Ga3AsBi2 (Imm2), (010) surface, 13.0 Å film | PBEsol | work function φ: 4.2 eV
KNa3Te2O6 (P-3) | r²SCAN | enthalpy of formation: -1.6 eV/atom
rhombohedral W3Cr2MoN6 (R3, rhombohedral) | r²SCAN (remark: doubtful: the cell and its end members may not have kept one structure) | E_mix (ref. WMoN2 and WCrN2, both R3): 12.45 meV per atom
trigonal TiWN (P3m1, trigonal), (11-20) surface, 6.0 Å film | LDA (remark: doubtful: it includes the strain energy of another functional's geometry) | surface energy σ: 3.3 J m-2
tetragonal Sc4InN5 (I4/mmm, tetragonal) | PET-OMAD-S (machine-learned potential) | c44: 134.4 GPa | Poisson's ratio (Hill): 0.217 | polycrystalline longitudinal elastic wave velocity vl: 8.442 km/s | vt (polycrystal): 5.075 km/s | Debye temperature (elastic): 741.6 K
tetragonal HfZrO4 (P-4m2, tetragonal), F substitutional on O (next to 2 Zr), 12.5% F | PBE | cell parameter along the c axis: 5.207 Å | mean dopant-site bond length (CN = 2): 2.286 Å | per-atom volume change ΔV/V0: 1.645 %
MgH2O2, 2D form | WC | ionization potential: 4.5 eV
monoclinic Ge2Si (C2/m, monoclinic), (100) surface, 11.9 Å film, hydrogen-capped | PBE | ionization potential: 4.3 eV
NaBiSn2O6 (R3) | PBEsol | bulk modulus B0: 126 GPa
hexagonal AuAg3 (P6_3/mmc, hexagonal), (0001) surface, 7.0 Å film | PBEsol (remark: doubtful) | density of states within about 0.2 eV of the Fermi energy: 0.512 states/eV per atom
monoclinic ZnCd4S4Se (Cm, monoclinic) | PBEsol | me*: 0.11 mₑ
TlGaPAs (P3m1), (11-20) surface, 10.2 Å film | LDA | ionization potential: 5.0 eV
tetragonal CuPt (P4/mmm, tetragonal), (110) surface, 3.9 Å film | PBE | average nearest-neighbour interatomic distance: 2.638 Å | film thickness (nucleus to nucleus): 1.997 Å | closest atom–atom distance: 2.638 Å
trigonal BaMg2Sb2 (P-3m1, trigonal), (10-11) surface, 7.4 Å film | LDA | ionization potential: 4.4 eV
BiSbSTe2, neutral S vacancy (next to 2 Bi and 4 Sb) in a sheet, 20-atom cell | optB88-vdW | ionization potential: 4.5 eV
monoclinic SnSi2Ge3 (Cm, monoclinic) | PBEsol | calculated electronic band gap: 0.2 eV
rhombohedral RuPdSi4 (R-3m, rhombohedral), (11-20) surface, 4.0 Å film | PBEsol | average nearest-neighbour interatomic distance: 2.397 Å | film thickness (nucleus to nucleus): 2.343 Å | closest atom–atom distance: 2.320 Å
GaAl3N4 (P3m1), neutral Al vacancy (site 1 of 3), under +3% of biaxial strain in the (0001) plane, 32-atom cell, from the pure elements | SevenNet-l3i5 (machine-learned potential) | E_form: 8.9 eV
tetragonal VWGe2Si2 (P4/mmm, tetragonal) | r²SCAN | density of states within about 0.2 eV of the Fermi energy: 0.326 states/eV per atom
Ni2GeSi (Pmm2) | PBE | density of states within about 0.2 eV of the Fermi energy: 0.310 states/eV per atom | average vF: 5.822 10⁵ m/s
ScFeCl6, 2D form | HSE03 (remark: doubtful: it includes the strain energy of another functional's geometry) | mixing energy relative to isostructural ScCl3 and FeCl3 sheets: 7.301 meV per atom
tetragonal CaMnSi (P4/nmm, tetragonal) | LDA | density of states within about 0.4 eV of the Fermi energy: 0.779 states/eV per atom | spin polarisation of the electronic states near the Fermi level: -12.33 % | largest local spin magnetic moment μ_spin: 1.776 μ_B [expt.: ordered moment 3.27 μB (powder, for Mn, neutron diffraction)]
CrNb2CN2 (Immm), (001) surface, 4.6 Å film | PBEsol | net magnetic moment μ: 0.4 μ_B/atom
L21 VFe2Al, (110) surface, 8.0 Å film | PBEsol (remark: doubtful) | surface energy σ: 3.2 J m-2
trigonal SiC (P3m1, trigonal), N substitutional on C (site 3 of 5), 1 in 20 | PBEsol (remark: doubtful) | net spin magnetisation per cell: 0.124 μ_B | largest local spin magnetic moment μ_spin: 0.005 μ_B
WMo3 (Cmmm), (010) surface, 11.1 Å film | PBEsol | surface energy σ: 3.2 J m-2
rhombohedral InGaZnO4 (R3m, rhombohedral), neutral O monovacancy (next to 3 In and 1 Zn), 28-atom cell, from the pure elements | PBEsol | E_form: 4.2 eV
AlSb, (110) surface, 11.0 Å film | PBE | surface energy σ: 0.6 J m-2
rhombohedral Sn2CGe (R3m, rhombohedral), (11-20) surface, 5.8 Å film | PBE | ionization potential: 4.3 eV
orthorhombic Sc2AlN3 (Immm, orthorhombic), (001) surface, 9.2 Å film | PBEsol | surface energy σ: 2.8 J m-2
Ge3Sb6Se2STe9, 2D form | PBEsol (remark: doubtful) | ionization potential: 4.9 eV
orthorhombic HfTiN (Cmmm, orthorhombic), (010) surface, 14.9 Å film | PET-MAD-S 1.6 (machine-learned potential) | surface energy σ: 2.7 J m-2